Computed values

Formula & Symmetry & Case & Method & Remark & Result & experiment \\
\hline
ZnIn2GeO6 & R3 & - & r2SCAN & - & computed largest spacing between adjacent energy levels near the Fermi level 2.135 eV; computed energy gap between occupied and unoccupied states 2.135 eV & - \\
orthorhombic Ga3Al4P7 & Imm2 & Al-site Zn (site 1 of 2), substituted fraction x = 1/8 & WC & - & computed largest spacing between adjacent energy levels near the Fermi level 1.352 eV; computed energy gap between occupied and unoccupied states 0.000 eV & - \\
orthorhombic Cu3AsS4 & Pmn21 & - & HSE06 & - & computed largest spacing between adjacent energy levels near the Fermi level 1.032 eV & band gap = 1.24 eV \\
orthorhombic Ag3AsS4 & Pmn21 & Ag-site vanadium (site 2 of 2), substituted fraction x = 1/12 & HSE06 & - & computed largest spacing between adjacent energy levels near the Fermi level 0.718 eV; computed energy gap between occupied and unoccupied states 0.718 eV & - \\
KB3H8 & P21/m & Zn substituting for B (4-fold site), 16.7% Zn & evGW0@r2SCAN & - & computed largest spacing between adjacent energy levels near the Fermi level 3.879 eV; computed energy gap between occupied and unoccupied states 3.062 eV & - \\
SiC & P3m1 & - & HSE03 & - & computed largest spacing between adjacent energy levels near the Fermi level 2.433 eV; computed energy gap between occupied and unoccupied states 2.433 eV & SiC (4H, P63mc): band gap = 3.25 eV (298 K) \\
triclinic Sb12P2Se14Te7 & P1 & dopant pair: middle & HSE06+D3(BJ) & - & computed largest spacing between adjacent energy levels near the Fermi level 0.683 eV; computed energy gap between occupied and unoccupied states 0.683 eV & - \\
GaAl7P4As4 & P1 & neutral Ga-on-As antisite (site 1 of 4), 32-atom cell & HSE06 & doubtful: the moment doesn't fit the electron count, so bands are partly filled on this k-mesh & computed largest spacing between adjacent energy levels near the Fermi level 0.510 eV; computed energy gap between occupied and unoccupied states 0.000 eV; total magnetization of the cell 1 Bohr magnetons; maximum site-projected spin moment 0.177 Bohr magnetons & - \\
InPS2Se2 & P1 & Si substituting for In, 1 in 6 & r2SCAN+D3(BJ) & - & computed largest spacing between adjacent energy levels near the Fermi level 1.662 eV; computed energy gap between occupied and unoccupied states 0.000 eV & - \\
monoclinic Sn3Ge5Si4 & Cm & Ge-site C (site 5 of 5), substituted fraction x = 1/15 & HSE06 & - & computed largest spacing between adjacent energy levels near the Fermi level 0.205 eV; computed energy gap between occupied and unoccupied states 0.205 eV & - \\
K4MnCl6 & Im-3m & S substituting for Cl, 1 in 18 & r2SCAN+rVV10 & - & computed largest spacing between adjacent energy levels near the Fermi level 1.586 eV; computed energy gap between occupied and unoccupied states 0.821 eV & - \\
monoclinic InNbO4 & P2/c & Nb-site Ir, substituted fraction x = 1/4 & HSE12s & - & computed largest spacing between adjacent energy levels near the Fermi level 1.713 eV; computed energy gap between occupied and unoccupied states 1.713 eV; total magnetization of the cell 2 Bohr magnetons; maximum site-projected spin moment 1.211 Bohr magnetons & - \\